DFT results

In1 Na3 O8 P2 in P2_1/c, no. 14 was studied in DFT-HSE06, where its computed Eg^dir equals 5.64 eV.
pyrite-type magnesium dioxide was studied in DFT-HSE06, where its computed Eg^dir equals 6.51 eV. In experiments on MgO2 (Pa-3), the optical gap is 4.41 eV (nanostructure, UV-Vis absorption).
Be1 P2 Si1 in Pna2_1, no. 33 was studied in DFT-HSE06, where its computed Eg^dir equals 2.08 eV.
Ga1 Nb1 O6 Sr2 in I4/m, no. 87 was studied in DFT-HSE06, where its computed Eg^dir equals 4.96 eV. Experiment gives it a band gap of 3.8 eV (powder, diffuse reflectance).